Experimentally, ThC2 (C2/c) has a volume of 14.69 Å³/atom (diffraction). With optB88-vdW, we obtain for alpha-ThC2 (space group C2/c, no. 15) a V/N of 15.7 Å³ per atom.
When PrFe4P12 (Im-3) is measured, the volume is 14.03 Å³/atom (diffraction). With optB86b-vdW, we obtain for filled skutterudite PrFe4P12 a V/N of 14.0 Å³ per atom.
In the lab, VPt3 (I4/mmm) shows a volume of 14.58 Å³/atom (diffraction). With LDA, we obtain for D022 VPt3 (space group I4/mmm) a V/N of 14.1 Å³ per atom.
Measurements on RuO2 (P42/mnm) find a volume of 10.45 Å³/atom (diffraction). Calculations on modified-fluorite RuO2 with PBE0 yield a V/N of 9.5 Å³ per atom.
In experiments on Eu3S4 (I-43d), the volume is 22.14 Å³/atom (diffraction). With PBE+D3, we obtain for Eu3S4 (space group I-43d, no. 220) a V/N of 21.5 Å³ per atom.
As measured, MgCr2O4 (Fd-3m) has a volume of 10.33 Å³/atom (diffraction). Calculations on spinel MgCr2O4 with HSE06+D3 yield a V/N of 10.1 Å³ per atom.
As measured, KCuF3 (I4/mcm) has a volume of 13.49 Å³/atom (diffraction). With revTPSS, we obtain for perovskite KCuF3 (space group I4/mcm, no. 140) a V/N of 13.6 Å³ per atom.
As measured, CrCl3 (P3212) has a volume of 22.60 Å³/atom (diffraction). Calculations on monoclinic CrCl3 with PBE0 yield a V/N of 26.3 Å³ per atom.
As measured, Re3B (Cmcm) has a volume of 12.21 Å³/atom (diffraction). Calculations on Re3B (space group Cmcm, no. 63) with MS2 yield a V/N of 12.2 Å³ per atom.
Calculations on D019 YAl3 (space group P63/mmc, no. 194) with SCAN yield a V/N of 19.5 Å³ per atom.
As measured, Gd5Si3 (P63/mcm) has a volume of 25.19 Å³/atom (diffraction). With revPBE+D3, we obtain for Gd5Si3 (space group P63/mcm, no. 193) a V/N of 24.0 Å³ per atom.
With PET-OMat (a learned potential that was trained on PBE), at its own relaxed structure and not DFT's, we obtain for YFe3 (space group R-3m) a V/N of 15.1 Å³ per atom.
In experiments on Fe3C (Pnma), the volume is 9.68 Å³/atom (200 K, diffraction). With revPBE+D3, we obtain for cementite (Fe3C) a V/N of 9.2 Å³ per atom.
Calculations on YAu3 (space group Pmmn, no. 59) with rVV10 yield a V/N of 20.8 Å³ per atom.
In the lab, NaBiO3 (R-3) shows a volume of 14.31 Å³/atom (diffraction). Calculations on ilmenite NaBiO3 (space group R-3) with revPBE+D3 yield a V/N of 14.5 Å³ per atom.
Experiment gives Ca2InNbO6 (P21/c) a volume of 12.52 Å³/atom (diffraction). Calculations on Ca2InNbO6 (space group P21/c, no. 14) with r2SCAN0 yield a V/N of 12.3 Å³ per atom.
Experimentally, Fe7C3 (Pnma) has a volume of 9.31 Å³/atom (diffraction). With r2SCAN0, we obtain for o-Fe7C3 (space group Pnma, no. 62) (remark: it relaxed far from the starting structure) a V/N of 10.4 Å³ per atom.
When Cu2CdSnSe4 (I-42m) is measured, the volume is 24.26 Å³/atom (diffraction). With r2SCAN+rVV10, we obtain for stannite-type Cu2CdSnSe4 a V/N of 24.2 Å³ per atom.
When ReSi (P213) is measured, the volume is 13.61 Å³/atom (diffraction). With B3LYP, we obtain for B20 ReSi a V/N of 14.0 Å³ per atom.
In experiments on CsGeB3O7 (Pna21), the volume is 13.69 Å³/atom (293 K, diffraction). Calculations on CsGeB3O7 (space group Pna21) with BLYP yield a V/N of 15.5 Å³ per atom.
In the lab, K2Si2O5 (Cc) shows a volume of 15.15 Å³/atom (150 K, diffraction). With RPBE, we obtain for K2Si2O5 (space group Cc, no. 9) (remark: it relaxed far from the starting structure) a V/N of 16.9 Å³ per atom.
As measured, CsCuS6 (P-1) has a volume of 25.24 Å³/atom (diffraction). Calculations on CsCuS6 (space group P-1) with rVV10 yield a V/N of 25.3 Å³ per atom.
In experiments on Ba3Ta2Se9 (P21/c), the volume is 28.37 Å³/atom (273 K, diffraction). With BEEF-vdW, we obtain for Ba3Ta2Se9 (space group P21/c) a V/N of 30.3 Å³ per atom.
Experimentally, CeO2 (Fm-3m) has a volume of 13.20 Å³/atom (diffraction). Calculations on ceria (CeO2) with SCAN yield a V/N of 13.3 Å³ per atom.
Measurements on SbO2 (Pna21) find a volume of 12.81 Å³/atom (diffraction). With HSE06, we obtain for SbO2 (space group Pna21) a V/N of 13.0 Å³ per atom.
Calculations on LaNiC2 (space group Amm2, no. 38) with RPBE yield a V/N of 14.3 Å³ per atom.
In experiments on Cs2Cd3Te4 (Ibam), the volume is 37.08 Å³/atom (diffraction). Calculations on Cs2Cd3Te4 (space group Ibam, no. 72) with r2SCAN yield a V/N of 39.4 Å³ per atom.
Measurements on Li2ZnGe (F-43m) find a volume of 14.28 Å³/atom (diffraction). With optB86b-vdW, we obtain for Li2ZnGe (space group F-43m) a V/N of 14.3 Å³ per atom.
In experiments on KI (Fm-3m), the volume is 44.09 Å³/atom (diffraction). Calculations on NaCl-type KI with LAK yield a V/N of 43.8 Å³ per atom.
Experiment gives SnO2 (P42/mnm) a volume of 11.97 Å³/atom (diffraction). Calculations on rutile SnO2 (space group P42/mnm) with r2SCAN yield a V/N of 12.1 Å³ per atom.
Measurements on ThSi2 (P6/mmm) find a volume of 19.35 Å³/atom (diffraction). Calculations on ThSi2 (space group P6/mmm) with revPBE yield a V/N of 20.7 Å³ per atom.
Measurements on CuInTe2 (I-42d) find a volume of 29.33 Å³/atom (diffraction). With r2SCAN+D4, we obtain for chalcopyrite CuInTe2 a V/N of 29.9 Å³ per atom.